DFT results

1. MgMn4Sn in F-43m: PBEsol+DMFT calculated band gap 0.00 eV
2. SrIr2P2 in P3_221: PBE0-1/3 calculated band gap 1.50 eV
3. ZnGaAlS2O2 in C2: MGGAC calculated band gap 2.25 eV
4. Co2Pt8ZnCd in I4/mmm, at 10 GPa: r²SCAN calculated band gap 0.00 eV
5. CaNiC in P4_2/mmc, lattice parameters set to CaNiN values: WC calculated band gap 0.00 eV
6. Al5As3Se3 in Pmm2: HSEsol calculated band gap 2.03 eV
7. ordered W1.5Mo0.5SiC3 in P3m1: MS-B86bl calculated band gap 0.00 eV
8. NaSr2InI2Br4 in P1, at 2 GPa: PBEsol+D3(BJ) calculated band gap 2.91 eV
9. V2Al in I4/mmm: OFR2 calculated band gap 0.00 eV
10. Heusler Co2MnGa, under uniaxial strain of +1.6% in the [110] direction: PBEsol calculated band gap 0.00 eV [measured: unstrained Co2MnGa (Fm-3m): band gap = 0 eV (a metal, no gap)]
11. SiO2 in Pnma: r²SCAN calculated band gap 6.97 eV [measured: SiO2 (amorphous): band gap = 8.9 eV (approximate)]
12. InGa2PSb2 in Cm, lattice parameters set to InGa2AsSb2 values: r²SCAN calculated band gap 0.00 eV
13. BaScSiF in P4/nmm, +1.5% biaxial strain in the (100) plane: evGW0@PBEsol calculated band gap 1.76 eV
14. Ge3S3Se2Te in P3m1: r²SCAN calculated band gap 0.00 eV
15. SrC2 in C2/m: HSE06 calculated band gap 3.73 eV
16. CoNi3Ag2 in P2/m, lattice parameters set to CoNi3Cu2 values: r²SCAN calculated band gap 0.00 eV
17. Ga4CO4 in I-4, [110] axis strained by +1.5%, remaining dimensions unchanged: B1WC calculated band gap 3.31 eV
18. CaZr2TeO8 in Cmmm, +1.5% isotropic strain within the (001) plane: r²SCAN calculated band gap 2.65 eV
19. Sr3In4O9 in R3: BLYP calculated band gap 1.88 eV
20. KRhTe2 in R-3m: GW (G0W0 from HSE06) calculated band gap 1.61 eV
21. TaMoVCrC2 in P4mm, +2% uniaxial strain along [110]: MS-PBEl calculated band gap 0.00 eV
22. ordered HfIn0.5Ga0.5 in P4/mmm: HISS calculated band gap 0.00 eV
23. ordered In0.25Al0.75P in Amm2, pressurized to 6 GPa: vdW-DF3-opt2 calculated band gap 1.21 eV
24. gamma-GeSe in P63mc: LDA calculated band gap 0.00 eV [measured: GeSe (P63mc): optical gap = 0.5 eV (nanostructure, doped, 295 K, synchrotron FTIR absorbance)]
25. Li3Tl in Fm-3m: HISS calculated band gap 0.00 eV
26. cubic ZnTe: PBEsol calculated band gap 1.26 eV [measured: band gap = 2.25 eV (sphalerite, at Γ)]
27. TiSn3S3Se5 in P3m1, [1-100] axis strained by +1.6%, remaining dimensions unchanged: LDA (remark: doubtful: the cells may differ in a second way, such as a distortion that only some of them made, so their differences needn't come from the stated change) calculated band gap 0.20 eV
28. HfTiIn in P4/nmm: HSE06 calculated band gap 0.00 eV
29. roquesite (CuInS2): LDA (remark: doubtful: the gap is so narrow that the bands may be crossed or inverted) calculated band gap 0.05 eV [measured: band gap = 1.56 eV]
30. BeZnSe2 in I-42d: HSE06 calculated band gap 3.60 eV
31. Sr5Ca3N4Se in Cm: r²SCAN calculated band gap 0.44 eV
32. CdMg2STe2 in C222: r²SCAN calculated band gap 1.23 eV